First-principles data

According to r2SCAN meta-GGA, Bi4Ni2O9 (P21/c) has a largest site-resolved magnetic moment of 1.57 μ_B, a μ_0M_s of 0.00 T and an energetic preference for ferromagnetism over the lowest-lying alternative ordering of -59 meV per magnetic atom. According to r2SCAN+U, dititanium trioxide (Pbcn, no. 60) has a largest site-resolved magnetic moment of 0.68 μ_B, a μ_0M_s of 0.00 T and an energetic preference for ferromagnetism over the lowest-lying alternative ordering of -16.8 meV per magnetic atom. In the lab, FeO3Sc (R3c) shows an ordered moment of 3.71 μB (for Fe, roughly, at 5 K). At the r2SCAN+U level, LiNbO3-type FeO3Sc shows a largest site-resolved magnetic moment of 3.91 μ_B, a μ_0M_s of 0.00 T and an energetic preference for ferromagnetism over the lowest-lying alternative ordering of -165 meV per magnetic atom. At the r2SCAN meta-GGA level, Ir6RuV (Pm-3m, no. 221) (remark: the magnetic order is undecided) shows a largest site-resolved magnetic moment of 0.43 μ_B, a μ_0M_s of 0.05 T, an unsigned degree of spin polarisation at EF of 7 % and an energetic preference for ferromagnetism over the lowest-lying alternative ordering of 2 meV per magnetic atom. When CoSO4 (Cmcm) is measured, the ordered moment is 3.3 μB (α, for Co, 4.2 K). At the r2SCAN+U level, cobaltous sulfate (Cmcm, no. 63) shows a largest site-resolved magnetic moment of 2.62 μ_B, a μ_0M_s of 0.00 T and an energetic preference for ferromagnetism over the lowest-lying alternative ordering of -7 meV per magnetic atom. According to r2SCAN+rVV10, NiS6Ta2 (P-3m1, no. 164) (remark: the magnetic order is undecided) has a largest site-resolved magnetic moment of 0.29 μ_B, a μ_0M_s of 0.09 T, an unsigned degree of spin polarisation at EF of 54 % and an energetic preference for ferromagnetism over the lowest-lying alternative ordering of 0.0 meV per magnetic atom. According to HSE06+D3, TiBr2 (P63/mmc) has a largest site-resolved magnetic moment of 1.40 μ_B and a μ_0M_s of 0.00 T. According to r2SCAN meta-GGA, B4FeY (Pbam, no. 55) (remark: the magnetic order is undecided) has a largest site-resolved magnetic moment of 1.62 μ_B, a μ_0M_s of 0.00 T, an unsigned degree of spin polarisation at EF of 0.00 % and an energetic preference for ferromagnetism over the lowest-lying alternative ordering of 0.0 meV per magnetic atom.